Computed values

At the LAK level, perovskite KCuF3 [I4/mcm, #140] (remark: without LO-TO splitting) shows a top zone-centre optical mode of 517 cm^-1.
According to rVV10, B6O [R-3m] has a calculated energy gap of 1.99 eV.
According to rVV10, anosovite-type Ta3N5 has a cell volume per atom of 13.2 Å³ per atom. Experiment gives Ta3N5 (Cmcm) a volume of 12.73 Å³/atom (diffraction).
According to r2SCAN0, rock-salt HfN has a cell volume per atom of 11.5 Å³ per atom. Measurements on it find a volume of 11.53 Å³/atom (diffraction).
At the RPBE level, α-Bi2O2(SeO3) (remark: it relaxed far from the starting structure) shows an a of 12.475 Å, a b-axis length of 17.159 Å and a lattice parameter c of 5.654 Å. Experiment gives it a = 11.425, b = 16.244, c = 5.487 Å (293 K, diffraction, on the paper's own axes).
According to r2SCAN+D3, trigonal Se [P3221] has an a of 4.325 Å and a lattice parameter c of 5.021 Å. As measured, it has a = 4.366, c = 4.959 Å (hexagonal, 298 K).
According to r2SCAN, marcasite-type RuSb2 has an E_coh of 4.06 eV/atom.
At the rev-vdW-DF2 level, orthorhombic Ca2CuO3 [Immm, #71] (remark: in its own antiferromagnetic order) shows a magnetic moment per atom of 0.00 μB/atom.